Relaxed structures from a DFT study of Pd on Nb's site in LiNbO3 (R3c)

They can include metastable forms and reference structures, such as a clean host or a free molecule. Learned potentials proposed many of the starting structures, and made any amorphous part.

A periodic cell (Li16Nb15O48Pd, charge +1, net moment 2 μB), relaxed in HSE06 with forces of up to 0.27 eV/Å left:
80
Lattice="-5.1376 -8.8986 0 -10.2753 0 0 -5.1376 -2.9662 -9.2559" pbc="T T T"
Nb -10.271 -5.951 -8.558
Nb -17.987 -10.369 -8.539
Nb -12.836 -10.372 -8.535
Nb -15.397 -5.919 -8.547
O -14.481 -10.623 -7.663
O -9.398 -10.547 -7.663
O -12.223 -8.878 -7.652
O -17.348 -8.849 -7.662
O -14.408 -7.234 -7.66
O -9.257 -7.221 -7.653
O -11.912 -6.188 -7.686
O -6.751 -6.104 -7.661
O -9.696 -4.404 -7.666
O -14.747 -4.388 -7.646
O -11.91 -2.783 -7.615
O -6.699 -2.826 -7.623
Li -15.398 -8.894 -6.954
Li -12.81 -4.53 -7.037
Li -7.802 -4.446 -7.047
Li -10.29 -8.89 -6.909
Pd -5.122 -2.903 -6.427
Nb -12.85 -7.404 -6.225
Nb -7.671 -7.404 -6.235
Nb -10.284 -2.951 -6.227
O -16.035 -10.329 -5.355
O -10.918 -10.281 -5.379
O -13.467 -5.846 -5.372
O -8.254 -5.821 -5.375
O -11.348 -4.249 -5.353
O -13.846 -8.714 -5.348
O -8.685 -8.658 -5.328
O -16.327 -7.623 -5.346
O -11.222 -7.61 -5.348
O -5.969 -4.226 -5.287
O -8.654 -3.209 -5.35
O -13.822 -2.968 -5.318
Li -10.256 -5.969 -4.663
Li -7.661 -1.515 -4.689
Li -7.663 -10.26 -4.608
Li -15.347 -5.97 -4.623
Nb -10.299 -8.956 -3.954
Nb -15.391 -8.905 -3.905
Nb -12.804 -4.511 -3.876
Nb -7.787 -4.457 -3.873
O -4.224 -4.657 -3.084
O -7.075 -2.946 -3.05
O -4.117 -1.328 -3.054
O -11.923 -9.136 -3.036
O -6.763 -9.129 -3.041
O -14.775 -7.372 -3.032
O -9.676 -7.399 -3.027
O -11.873 -5.808 -2.985
O -6.726 -5.754 -3.042
O -9.394 -4.67 -3.013
O -12.212 -2.961 -3.036
O -9.274 -1.321 -3.032
Li -7.724 -7.448 -2.36
Li -5.139 -2.971 -2.356
Li -12.861 -7.462 -2.31
Li -10.288 -2.959 -2.296
Nb -10.277 -5.985 -1.57
Nb -5.156 -5.937 -1.605
Nb -7.702 -1.474 -1.604
Nb -2.572 -1.498 -1.604
O -13.479 -8.859 -0.717
O -8.322 -8.888 -0.699
O -11.289 -7.277 -0.674
O -6.154 -7.245 -0.725
O -13.801 -6.151 -0.708
O -8.639 -6.172 -0.695
O -10.894 -4.454 -0.693
O -5.778 -4.416 -0.732
O -8.713 -2.788 -0.718
O -3.578 -2.805 -0.727
O -11.208 -1.722 -0.733
O -6.077 -1.703 -0.723
Li -15.415 -8.908 -0.068
Li -12.842 -4.451 -0.021
Li -7.711 -4.436 -0.015
Li -5.122 -0.031 -0.013

A periodic cell (Li16Nb15O48Pd, charge -1), relaxed in HSE06 with forces of up to 0.23 eV/Å left:
80
Lattice="-5.1376 -8.8986 0 -10.2753 0 0 -5.1376 -2.9662 -9.2559" pbc="T T T"
Li -10.306 -11.851 -9.223
Nb -12.863 -10.368 -8.551
Nb -17.981 -10.375 -8.549
Nb -15.416 -5.938 -8.547
Nb -10.281 -5.93 -8.53
O -14.5 -10.597 -7.674
O -17.347 -8.854 -7.668
O -12.22 -8.864 -7.671
O -14.417 -7.254 -7.67
O -9.295 -7.249 -7.65
O -6.781 -6.157 -7.686
O -11.92 -6.139 -7.657
O -9.639 -4.418 -7.651
O -11.851 -2.788 -7.674
O -9.33 -10.594 -7.628
O -14.801 -4.439 -7.61
O -6.72 -2.773 -7.633
Li -15.419 -8.899 -6.962
Li -10.302 -8.963 -6.911
Li -12.885 -4.403 -6.92
Li -7.647 -4.439 -6.926
Pd -5.141 -2.964 -6.377
Nb -12.856 -7.409 -6.223
Nb -7.714 -7.414 -6.225
Nb -10.279 -2.96 -6.224
O -16.064 -10.337 -5.356
O -13.857 -8.733 -5.354
O -11.227 -7.628 -5.352
O -8.34 -5.893 -5.365
O -11.29 -4.269 -5.363
O -10.905 -10.319 -5.323
O -8.691 -8.719 -5.335
O -16.351 -7.619 -5.345
O -13.497 -5.915 -5.336
O -6.174 -4.263 -5.313
O -13.783 -3.196 -5.303
O -8.669 -3.153 -5.327
Li -12.818 -10.395 -4.685
Li -7.748 -10.392 -4.687
Li -5.146 -5.882 -4.69
Li -10.28 -5.928 -4.618
Nb -10.311 -8.982 -3.959
Nb -12.91 -4.375 -3.958
Nb -7.628 -4.424 -3.959
Nb -15.419 -8.894 -3.91
O -9.683 -7.409 -3.054
O -9.314 -4.687 -3.058
O -11.942 -9.119 -3.03
O -6.78 -9.104 -3.029
O -14.778 -7.388 -3.021
O -6.703 -5.771 -3.029
O -11.86 -5.716 -3.05
O -4.211 -4.67 -3.006
O -12.208 -2.91 -3.026
O -7.084 -2.927 -2.999
O -9.298 -1.311 -3.024
O -4.149 -1.31 -3.002
Li -12.827 -7.377 -2.358
Li -7.756 -7.408 -2.356
Li -10.26 -3.004 -2.352
Li -5.144 -2.967 -2.328
Nb -10.289 -5.925 -1.679
Nb -5.154 -5.928 -1.6
Nb -7.716 -1.466 -1.598
Nb -2.57 -1.486 -1.597
O -13.502 -8.86 -0.706
O -8.343 -8.876 -0.705
O -11.311 -7.224 -0.744
O -6.153 -7.248 -0.718
O -8.665 -6.17 -0.728
O -13.81 -6.144 -0.693
O -10.892 -4.409 -0.737
O -5.79 -4.411 -0.717
O -8.718 -2.779 -0.706
O -3.577 -2.796 -0.715
O -11.217 -1.683 -0.701
O -6.089 -1.683 -0.705
Li -10.283 -8.869 -0.034
Li -12.827 -4.453 -0.026
Li -7.738 -4.449 -0.039

A periodic cell (Li16Nb15O48Pd, charge -2, net moment 1 μB), relaxed in HSE06 with forces of up to 0.10 eV/Å left:
80
Lattice="-5.1376 -8.8986 0 -10.2753 0 0 -5.1376 -2.9662 -9.2559" pbc="T T T"
Li -10.247 -11.831 -9.175
Nb -17.937 -10.343 -8.579
Nb -12.85 -10.369 -8.548
Nb -15.41 -5.935 -8.544
Nb -10.271 -5.93 -8.523
O -9.296 -10.462 -7.79
O -14.491 -10.587 -7.67
O -17.299 -8.824 -7.682
O -12.218 -8.849 -7.673
O -14.411 -7.254 -7.665
O -9.285 -7.252 -7.657
O -11.91 -6.131 -7.651
O -6.772 -6.144 -7.674
O -9.622 -4.418 -7.65
O -11.83 -2.783 -7.672
O -14.77 -4.434 -7.64
O -6.729 -2.766 -7.634
Li -15.408 -8.896 -6.965
Li -10.298 -8.991 -6.925
Li -12.891 -4.364 -6.913
Li -7.612 -4.433 -6.893
Pd -5.124 -2.958 -6.378
Nb -12.847 -7.404 -6.219
Nb -7.721 -7.421 -6.222
Nb -10.278 -2.971 -6.227
O -13.846 -8.738 -5.351
O -11.224 -7.615 -5.35
O -11.275 -4.277 -5.362
O -16.055 -10.339 -5.349
O -10.895 -10.291 -5.307
O -8.677 -8.752 -5.347
O -16.351 -7.628 -5.336
O -13.507 -5.917 -5.336
O -8.401 -5.946 -5.348
O -6.276 -4.43 -5.275
O -13.733 -3.202 -5.297
O -8.667 -3.159 -5.324
Li -5.153 -5.917 -4.665
Li -12.871 -1.508 -4.689
Li -7.659 -1.511 -4.695
Li -10.294 -5.932 -4.592
Nb -10.306 -8.996 -3.961
Nb -7.594 -4.458 -3.958
Nb -12.913 -4.366 -3.959
Nb -15.413 -8.901 -3.911
O -9.668 -7.41 -3.061
O -11.862 -5.725 -3.065
O -9.357 -4.706 -3.062
O -11.936 -9.122 -3.023
O -6.772 -9.108 -3.025
O -14.774 -7.389 -3.031
O -6.719 -5.8 -2.96
O -4.232 -4.659 -3.021
O -12.195 -2.912 -3.003
O -7.071 -2.932 -2.998
O -9.293 -1.319 -3.023
O -4.135 -1.322 -2.995
Li -12.8 -7.369 -2.351
Li -10.25 -3.029 -2.351
Li -7.766 -7.415 -2.334
Li -5.142 -2.968 -2.319
Nb -10.267 -5.907 -1.709
Nb -5.146 -5.936 -1.594
Nb -7.704 -1.472 -1.604
Nb -2.554 -1.487 -1.592
O -11.288 -7.231 -0.785
O -13.758 -6.112 -0.763
O -13.476 -8.866 -0.722
O -8.338 -8.867 -0.709
O -6.123 -7.251 -0.697
O -8.652 -6.17 -0.734
O -10.884 -4.397 -0.74
O -5.772 -4.41 -0.704
O -8.706 -2.789 -0.709
O -3.563 -2.794 -0.708
O -11.207 -1.671 -0.691
O -6.071 -1.694 -0.705
Li -10.284 -8.858 -0.044
Li -7.728 -4.469 -0.038
Li -12.802 -4.449 -0.037

A periodic cell (Li16Nb15O48Pd, charge -3, net moment 2 μB), relaxed in HSE06 with forces of up to 0.20 eV/Å left:
80
Lattice="-5.1376 -8.8986 0 -10.2753 0 0 -5.1376 -2.9662 -9.2559" pbc="T T T"
Li -5.132 -2.956 -9.138
Nb -17.953 -10.359 -8.564
Nb -12.879 -10.367 -8.565
Nb -15.405 -5.967 -8.562
Nb -10.274 -5.929 -8.518
O -9.306 -10.476 -7.766
O -14.696 -4.503 -7.759
O -6.828 -2.816 -7.76
O -14.522 -10.576 -7.677
O -17.31 -8.835 -7.673
O -12.218 -8.849 -7.667
O -14.413 -7.289 -7.668
O -6.781 -6.159 -7.669
O -11.914 -6.125 -7.653
O -9.618 -4.421 -7.651
O -11.831 -2.792 -7.665
O -9.296 -7.258 -7.649
Li -15.415 -8.901 -6.965
Li -10.315 -9.004 -6.909
Li -12.898 -4.366 -6.911
Li -7.592 -4.438 -6.907
Pd -5.137 -2.966 -6.364
Nb -12.84 -7.401 -6.22
Nb -7.723 -7.416 -6.221
Nb -10.268 -2.977 -6.223
O -11.213 -4.3 -5.351
O -16.048 -10.342 -5.339
O -10.974 -10.156 -5.272
O -13.847 -8.73 -5.338
O -8.675 -8.746 -5.341
O -16.35 -7.627 -5.331
O -11.226 -7.562 -5.341
O -13.513 -5.915 -5.339
O -8.394 -5.938 -5.348
O -6.271 -4.428 -5.274
O -13.581 -3.213 -5.273
O -8.644 -3.14 -5.335
Li -12.815 -10.384 -4.666
Li -5.148 -5.907 -4.664
Li -12.858 -1.502 -4.667
Li -10.273 -5.93 -4.574
Nb -10.331 -8.997 -3.955
Nb -7.592 -4.445 -3.958
Nb -12.903 -4.348 -3.959
Nb -15.412 -8.896 -3.909
O -9.65 -7.372 -3.067
O -11.831 -5.749 -3.066
O -9.342 -4.679 -3.071
O -11.939 -9.09 -2.965
O -6.771 -9.102 -3.029
O -14.768 -7.386 -3.026
O -6.714 -5.792 -2.963
O -4.232 -4.657 -3.017
O -12.178 -2.917 -2.964
O -7.052 -2.91 -3.01
O -9.29 -1.316 -3.022
O -4.136 -1.34 -3.01
Li -12.797 -7.354 -2.328
Li -7.776 -7.405 -2.337
Li -10.248 -3.036 -2.339
Li -5.138 -2.967 -2.323
Nb -10.278 -5.933 -1.74
Nb -5.148 -5.935 -1.594
Nb -7.708 -1.474 -1.594
Nb -2.564 -1.485 -1.592
O -8.38 -8.858 -0.754
O -11.296 -7.23 -0.77
O -8.647 -6.164 -0.762
O -13.761 -6.116 -0.751
O -10.887 -4.405 -0.765
O -8.693 -2.825 -0.751
O -13.493 -8.875 -0.702
O -6.121 -7.248 -0.708
O -5.775 -4.409 -0.701
O -3.571 -2.798 -0.7
O -11.221 -1.677 -0.7
O -6.073 -1.694 -0.695
Li -10.297 -8.85 -0.044
Li -12.791 -4.453 -0.037
Li -7.734 -4.489 -0.037

A periodic cell (Li16Nb15O48Pd, charge -4, net moment 1 μB), relaxed in HSE06 with forces of up to 0.14 eV/Å left:
80
Lattice="-5.1376 -8.8986 0 -10.2753 0 0 -5.1376 -2.9662 -9.2559" pbc="T T T"
Li -5.112 -2.985 -9.069
Nb -17.946 -10.343 -8.574
Nb -15.402 -5.99 -8.577
Nb -12.866 -10.369 -8.545
Nb -10.277 -5.928 -8.515
O -14.626 -4.537 -7.878
O -9.299 -10.392 -7.843
O -14.516 -10.571 -7.664
O -17.291 -8.821 -7.674
O -12.213 -8.838 -7.657
O -14.409 -7.306 -7.666
O -6.789 -6.153 -7.654
O -11.918 -6.118 -7.65
O -11.819 -2.793 -7.651
O -6.819 -2.816 -7.749
O -9.301 -7.258 -7.649
O -9.613 -4.422 -7.644
Li -15.411 -8.9 -6.963
Li -10.32 -9.03 -6.9
Li -7.56 -4.439 -6.898
Li -12.941 -4.334 -6.916
Pd -5.13 -2.985 -6.308
Nb -12.841 -7.391 -6.214
Nb -7.724 -7.408 -6.227
Nb -10.279 -2.976 -6.223
O -16.05 -10.344 -5.328
O -11.062 -10.034 -5.268
O -13.85 -8.72 -5.329
O -8.683 -8.75 -5.346
O -16.358 -7.633 -5.319
O -11.232 -7.496 -5.325
O -8.436 -5.961 -5.337
O -13.534 -5.905 -5.342
O -6.318 -4.559 -5.265
O -11.205 -4.303 -5.336
O -13.555 -3.206 -5.269
O -8.641 -3.143 -5.336
Li -12.844 -10.378 -4.667
Li -2.597 -1.499 -4.663
Li -10.279 -5.917 -4.552
Li -5.153 -5.931 -4.642
Nb -10.342 -8.993 -3.966
Nb -7.589 -4.444 -3.966
Nb -12.914 -4.343 -3.956
Nb -15.419 -8.893 -3.911
O -9.633 -7.341 -3.063
O -11.841 -5.757 -3.067
O -9.366 -4.67 -3.071
O -6.776 -9.095 -3.022
O -14.773 -7.382 -3.026
O -4.249 -4.646 -3.021
O -12.177 -2.92 -2.952
O -7.032 -2.89 -3.031
O -9.289 -1.31 -3.027
O -4.132 -1.346 -3.021
O -11.927 -9.064 -2.923
O -6.728 -5.788 -2.92
Li -7.785 -7.396 -2.317
Li -12.793 -7.35 -2.318
Li -10.251 -3.045 -2.33
Li -5.137 -2.959 -2.331
Nb -10.263 -5.933 -1.755
Nb -5.152 -5.93 -1.586
Nb -7.699 -1.481 -1.599
Nb -2.575 -1.484 -1.591
O -11.287 -7.23 -0.773
O -8.641 -6.162 -0.751
O -13.74 -6.094 -0.787
O -10.896 -4.393 -0.779
O -8.681 -2.855 -0.794
O -13.479 -8.88 -0.703
O -8.387 -8.853 -0.749
O -6.116 -7.25 -0.696
O -5.777 -4.407 -0.688
O -3.576 -2.799 -0.697
O -11.232 -1.674 -0.705
O -6.065 -1.697 -0.689
Li -10.303 -8.84 -0.035
Li -12.783 -4.453 -0.041
Li -7.734 -4.497 -0.032

A periodic cell (Li16Nb15O48Pd, charge -5), relaxed in HSE06:
80
Lattice="-5.1376 -8.8986 0 -10.2753 0 0 -5.1376 -2.9662 -9.2559" pbc="T T T"
Li -5.141 -2.972 -8.967
Nb -17.951 -10.356 -8.574
Nb -12.894 -10.359 -8.578
Nb -15.408 -5.985 -8.575
Nb -10.276 -5.929 -8.52
O -6.884 -2.839 -7.861
O -9.305 -10.417 -7.845
O -14.663 -4.53 -7.844
O -14.534 -10.567 -7.674
O -17.3 -8.836 -7.666
O -14.418 -7.302 -7.66
O -9.304 -7.261 -7.653
O -11.918 -6.114 -7.658
O -9.611 -4.421 -7.659
O -12.207 -8.835 -7.645
O -6.804 -6.155 -7.643
O -11.823 -2.815 -7.643
Li -15.415 -8.906 -6.978
Li -10.335 -9.113 -6.894
Li -7.496 -4.396 -6.903
Li -12.989 -4.301 -6.915
Nb -12.825 -7.401 -6.229
Nb -7.731 -7.401 -6.234
Nb -10.281 -2.992 -6.229
Pd -5.122 -2.997 -6.208
O -8.69 -8.751 -5.353
O -13.513 -5.898 -5.355
O -8.628 -3.144 -5.358
O -16.034 -10.35 -5.33
O -11.077 -10.051 -5.262
O -13.845 -8.716 -5.331
O -16.363 -7.634 -5.322
O -11.227 -7.499 -5.322
O -8.447 -5.97 -5.328
O -6.321 -4.57 -5.271
O -11.143 -4.34 -5.327
O -13.399 -3.173 -5.264
Li -17.981 -10.375 -4.651
Li -12.836 -10.393 -4.671
Li -5.138 -5.914 -4.657
Li -10.269 -5.938 -4.531
Nb -10.335 -9.004 -3.979
Nb -7.593 -4.447 -3.981
Nb -12.897 -4.342 -3.975
Nb -15.411 -8.893 -3.918
O -9.627 -7.351 -3.059
O -11.821 -5.78 -3.058
O -9.369 -4.667 -3.057
O -6.77 -9.113 -3.044
O -14.773 -7.381 -3.038
O -4.262 -4.644 -3.049
O -7.031 -2.882 -3.038
O -4.126 -1.376 -3.042
O -9.281 -1.307 -3.034
O -11.916 -9.054 -2.915
O -6.741 -5.788 -2.921
O -12.157 -2.946 -2.91
Li -5.14 -2.965 -2.373
Li -7.802 -7.399 -2.311
Li -12.779 -7.345 -2.302
Li -10.248 -3.06 -2.303
Nb -10.278 -5.932 -1.774
Nb -5.151 -5.917 -1.604
Nb -7.693 -1.481 -1.61
Nb -2.575 -1.497 -1.6
O -8.414 -8.847 -0.815
O -11.29 -7.232 -0.762
O -13.744 -6.09 -0.795
O -8.643 -6.145 -0.763
O -10.899 -4.406 -0.762
O -8.681 -2.843 -0.787
O -13.485 -8.893 -0.704
O -6.109 -7.233 -0.717
O -5.774 -4.4 -0.693
O -3.577 -2.799 -0.69
O -11.24 -1.668 -0.701
O -6.067 -1.7 -0.688
Li -10.307 -8.832 -0.049
Li -12.773 -4.461 -0.036
Li -7.745 -4.5 -0.047

A periodic cell (Li16Nb15O48Pd, net moment 1 μB), relaxed in HSE06 with forces of up to 0.16 eV/Å left:
80
Lattice="-5.1376 -8.8986 0 -10.2753 0 0 -5.1376 -2.9662 -9.2559" pbc="T T T"
Nb -17.99 -10.364 -8.551
Nb -12.853 -10.369 -8.537
Nb -15.42 -5.924 -8.544
Nb -10.262 -5.935 -8.54
O -14.498 -10.606 -7.667
O -17.35 -8.854 -7.664
O -14.416 -7.237 -7.664
O -9.283 -7.247 -7.659
O -11.916 -6.174 -7.681
O -6.779 -6.154 -7.686
O -11.894 -2.791 -7.653
O -9.368 -10.576 -7.648
O -12.232 -8.873 -7.648
O -14.793 -4.409 -7.616
O -9.669 -4.414 -7.642
O -6.72 -2.81 -7.624
Li -12.836 -4.509 -7.034
Li -15.421 -8.884 -6.95
Li -10.298 -8.937 -6.909
Li -7.668 -4.463 -6.913
Pd -5.18 -2.924 -6.396
Nb -12.854 -7.394 -6.224
Nb -7.711 -7.414 -6.226
Nb -10.301 -2.943 -6.229
O -16.063 -10.316 -5.361
O -10.964 -10.291 -5.362
O -13.861 -8.706 -5.352
O -8.341 -5.888 -5.373
O -13.492 -5.843 -5.372
O -11.387 -4.234 -5.368
O -8.706 -8.713 -5.341
O -16.352 -7.612 -5.341
O -11.236 -7.605 -5.339
O -6.197 -4.242 -5.334
O -8.715 -3.167 -5.311
O -13.898 -3.016 -5.271
Li -12.835 -10.392 -4.68
Li -5.152 -5.855 -4.713
Li -7.687 -10.295 -4.628
Li -10.229 -5.933 -4.627
Nb -10.31 -8.971 -3.956
Nb -7.636 -4.431 -3.955
Nb -15.404 -8.883 -3.907
Nb -12.822 -4.507 -3.879
O -9.337 -4.719 -3.061
O -11.934 -9.129 -3.03
O -6.776 -9.118 -3.035
O -14.769 -7.377 -3.021
O -9.67 -7.428 -3.031
O -11.866 -5.802 -3.011
O -6.698 -5.773 -3.032
O -4.21 -4.655 -3.048
O -12.215 -2.953 -3.041
O -7.096 -2.932 -2.998
O -9.289 -1.307 -3.031
O -4.135 -1.341 -3.044
Li -7.727 -7.43 -2.374
Li -10.245 -3.004 -2.357
Li -12.836 -7.448 -2.294
Li -5.144 -2.974 -2.33
Nb -10.236 -5.945 -1.624
Nb -5.16 -5.938 -1.602
Nb -7.71 -1.471 -1.597
Nb -2.57 -1.49 -1.604
O -13.491 -8.85 -0.719
O -8.333 -8.879 -0.705
O -11.283 -7.234 -0.71
O -6.144 -7.248 -0.705
O -8.622 -6.164 -0.703
O -13.798 -6.143 -0.708
O -10.882 -4.428 -0.731
O -5.779 -4.412 -0.729
O -8.72 -2.777 -0.703
O -3.58 -2.799 -0.721
O -11.218 -1.705 -0.719
O -6.083 -1.691 -0.708
Li -15.413 -8.894 -0.018
Li -10.285 -8.892 -0.029
Li -12.828 -4.453 -0.018
Li -7.709 -4.426 -0.021

A periodic cell (Li16Nb15O48Pd, charge +6, net moment 1 μB), relaxed in HSE06 with forces of up to 0.28 eV/Å left:
80
Lattice="-5.1376 -8.8986 0 -10.2753 0 0 -5.1376 -2.9662 -9.2559" pbc="T T T"
Li -12.643 -7.401 -9.233
Li -10.277 -3.007 -9.203
Nb -15.066 -5.96 -8.867
Nb -12.99 -10.216 -8.671
Nb -10.248 -5.923 -8.575
Nb -18.003 -10.344 -8.521
O -14.465 -4.338 -7.982
O -6.789 -3.045 -7.823
O -9.492 -10.542 -7.745
O -14.476 -10.621 -7.625
O -12.189 -8.98 -7.56
O -17.418 -8.801 -7.612
O -14.382 -7.19 -7.632
O -9.102 -7.107 -7.611
O -11.83 -6.295 -7.64
O -9.808 -4.37 -7.643
O -11.937 -2.73 -7.571
Li -10.29 -8.765 -7.13
Li -12.647 -4.582 -7.074
O -6.325 -5.676 -7.032
Li -15.436 -8.837 -6.923
Li -8.101 -4.385 -6.904
Pd -5.17 -3.169 -6.89
Nb -12.858 -7.451 -6.184
Nb -10.357 -2.903 -6.209
Nb -7.767 -7.516 -6.1
O -6.035 -4.825 -6.115
O -8.672 -3.283 -5.375
O -16.068 -10.327 -5.282
O -13.866 -8.738 -5.32
O -16.382 -7.655 -5.286
O -11.177 -7.736 -5.307
O -13.426 -5.867 -5.335
O -8.368 -5.909 -5.289
O -11.442 -4.209 -5.339
O -8.759 -8.799 -5.244
Li -10.345 -5.908 -5.202
O -4.114 -2.71 -5.233
O -5.224 -2.107 -5.156
Li -7.954 -1.571 -4.583
Li -15.332 -6.062 -4.506
Li -7.589 -10.281 -4.398
Nb -15.406 -8.884 -3.881
Nb -10.166 -8.699 -3.767
Nb -12.776 -4.583 -3.806
Nb -7.929 -4.486 -3.804
O -7.074 -2.933 -3.195
O -11.883 -9.127 -3.096
O -6.741 -5.709 -3.06
O -4.237 -4.67 -3.129
O -12.3 -2.949 -3.057
O -6.733 -9.152 -2.95
O -14.79 -7.36 -3.004
O -9.257 -1.31 -3.01
O -11.868 -5.853 -2.865
O -9.481 -4.569 -2.877
O -4.125 -1.216 -2.938
O -9.558 -7.287 -2.845
Li -10.386 -2.829 -2.585
Li -7.572 -7.418 -2.36
Li -5.145 -3.001 -2.405
Li -12.944 -7.444 -2.278
Nb -7.56 -1.388 -1.737
Nb -5.164 -5.906 -1.617
Nb -10.375 -5.891 -1.481
Nb -2.598 -1.477 -1.538
O -13.37 -8.847 -0.794
O -6.215 -7.203 -0.763
O -8.552 -2.907 -0.789
O -13.818 -6.176 -0.702
O -5.726 -4.385 -0.715
O -3.531 -2.817 -0.666
O -11.182 -1.745 -0.668
O -6.04 -1.719 -0.746
O -8.345 -8.858 -0.649
O -11.261 -7.221 -0.58
O -8.661 -6.007 -0.604
Li -15.355 -8.856 -0.545
O -11.012 -4.397 -0.534
Li -2.703 -4.521 -0.045

A periodic cell (Li16Nb15O48Pd, charge +7, net moment 2 μB), relaxed in DD-RSH-CAM with forces of up to 0.14 eV/Å left:
80
Lattice="-5.1376 -8.8986 0 -10.2753 0 0 -5.1376 -2.9662 -9.2559" pbc="T T T"
Nb -17.593 -10.271 -8.889
Nb -13.026 -10.161 -8.628
Nb -10.305 -5.956 -8.623
Nb -15.508 -5.933 -8.536
O -14.559 -10.532 -7.726
O -9.27 -7.191 -7.678
O -6.809 -6.27 -7.667
O -11.911 -6.242 -7.704
O -9.776 -4.407 -7.745
O -15.149 -4.24 -7.708
O -17.364 -8.926 -7.603
O -14.389 -7.11 -7.638
O -11.898 -2.762 -7.644
O -12.209 -8.984 -7.476
Li -8.016 -4.866 -7.203
Li -12.914 -4.531 -7.242
Li -15.344 -8.836 -6.853
Li -10.409 -8.525 -6.895
O -7.436 -3.119 -6.851
O -9.363 -10.78 -6.847
Nb -10.463 -2.92 -6.399
Nb -7.71 -7.636 -6.298
Nb -12.869 -7.345 -6.243
Pd -5.59 -3.257 -6.205
O -13.973 -2.606 -5.982
O -8.339 -3.133 -5.768
O -8.866 -8.748 -5.356
O -8.477 -6.003 -5.361
O -13.347 -5.737 -5.37
O -15.908 -10.366 -5.322
O -13.948 -8.554 -5.34
O -16.46 -7.716 -5.282
O -11.263 -7.699 -5.299
O -11.247 -4.193 -5.318
Li -10.387 -5.934 -5.233
O -6.122 -4.746 -5.227
Li -13.162 -10.167 -4.747
Li -15.158 -6.011 -4.587
O -6.124 -2.221 -4.564
Li -7.603 -10.242 -4.438
Nb -7.635 -4.935 -4.117
Nb -15.408 -8.86 -3.89
Nb -10.197 -8.695 -3.751
Nb -12.718 -4.549 -3.807
O -6.754 -2.827 -3.646
O -12.297 -2.887 -3.132
O -9.122 -1.251 -3.078
O -6.725 -9.155 -3.005
O -11.847 -9.028 -2.962
O -14.792 -7.365 -2.974
O -4.097 -4.736 -3.039
O -9.182 -4.48 -2.981
O -4.104 -1.19 -2.999
O -9.483 -7.271 -2.911
O -6.75 -5.917 -2.913
O -11.717 -5.789 -2.931
Li -12.846 -7.395 -2.671
Li -10.22 -2.749 -2.428
Li -7.611 -7.566 -2.28
Li -4.861 -3.012 -2.222
Nb -10.087 -5.638 -1.755
Nb -2.545 -1.473 -1.592
Nb -5.118 -6.009 -1.502
Nb -7.738 -1.311 -1.536
O -5.73 -4.423 -0.794
O -11.196 -1.778 -0.791
O -6.095 -1.752 -0.818
O -11.055 -7.205 -0.711
O -10.879 -4.396 -0.701
O -3.584 -2.752 -0.736
O -8.704 -2.634 -0.694
O -13.475 -8.777 -0.563
O -8.163 -8.823 -0.623
O -13.716 -6.174 -0.623
O -8.558 -5.986 -0.625
O -6.039 -7.248 -0.495
Li -10.287 -0.12 -0.197
Li -7.687 -4.201 -0.066
Li -4.927 -0.177 -0.132
Li -2.643 -4.346 -0.032

A periodic cell (Li16Nb15O48Pd, charge +6, net moment 1 μB), relaxed in DD-RSH-CAM with forces of up to 0.19 eV/Å left:
80
Lattice="-5.1376 -8.8986 0 -10.2753 0 0 -5.1376 -2.9662 -9.2559" pbc="T T T"
Nb -17.598 -10.268 -8.843
Nb -13.028 -10.195 -8.627
Nb -10.301 -5.95 -8.625
Nb -15.491 -5.899 -8.534
O -9.772 -4.394 -7.756
O -14.573 -10.516 -7.744
O -9.263 -7.17 -7.657
O -11.903 -6.236 -7.703
O -6.802 -6.25 -7.674
O -15.124 -4.234 -7.714
O -17.369 -8.905 -7.598
O -14.387 -7.101 -7.634
O -11.91 -2.776 -7.63
O -12.218 -8.974 -7.507
Li -12.966 -4.529 -7.228
Li -8.013 -4.845 -7.146
Li -15.362 -8.817 -6.873
Li -10.378 -8.543 -6.909
O -7.442 -3.071 -6.877
O -9.296 -10.752 -6.847
Nb -10.461 -2.936 -6.394
Nb -7.704 -7.557 -6.26
Nb -12.86 -7.358 -6.245
Pd -5.612 -3.183 -6.196
O -3.719 -2.607 -5.949
O -8.369 -3.108 -5.81
O -8.844 -8.719 -5.358
O -13.348 -5.736 -5.374
O -15.924 -10.372 -5.331
O -13.922 -8.576 -5.343
O -16.435 -7.697 -5.289
O -11.253 -7.701 -5.305
O -8.395 -5.922 -5.339
O -6.096 -4.709 -5.261
O -11.217 -4.203 -5.303
Li -10.309 -5.944 -5.079
Li -13.078 -10.275 -4.713
O -6.182 -2.128 -4.65
Li -15.181 -6.034 -4.616
Li -7.606 -10.234 -4.479
Nb -7.569 -4.774 -4.059
Nb -15.394 -8.877 -3.897
Nb -10.23 -8.748 -3.773
Nb -12.729 -4.571 -3.808
O -6.763 -2.88 -3.601
O -12.293 -2.906 -3.141
O -9.147 -1.266 -3.067
O -6.721 -9.156 -3.019
O -14.797 -7.374 -2.975
O -4.096 -4.748 -3.025
O -9.217 -4.509 -2.984
O -4.093 -1.205 -3.002
O -11.865 -9.025 -2.947
O -9.529 -7.308 -2.937
O -6.734 -5.855 -2.91
O -11.732 -5.81 -2.926
Li -12.859 -7.413 -2.565
Li -5.027 -2.986 -2.383
Li -10.242 -2.771 -2.424
Li -7.635 -7.558 -2.328
Nb -10.095 -5.659 -1.747
Nb -2.567 -1.502 -1.609
Nb -7.724 -1.342 -1.559
Nb -5.117 -6.011 -1.499
O -5.743 -4.447 -0.761
O -11.2 -1.792 -0.804
O -6.086 -1.757 -0.817
O -11.07 -7.213 -0.696
O -10.876 -4.418 -0.696
O -3.581 -2.775 -0.739
O -8.696 -2.658 -0.7
O -13.445 -8.793 -0.591
O -8.173 -8.844 -0.626
O -13.721 -6.192 -0.606
O -8.554 -6.031 -0.649
O -6.032 -7.267 -0.502
Li -4.955 -0.166 -0.154
Li -10.26 -0.135 -0.236
Li -2.61 -4.354 -0.004
Li -7.691 -4.237 -0.036
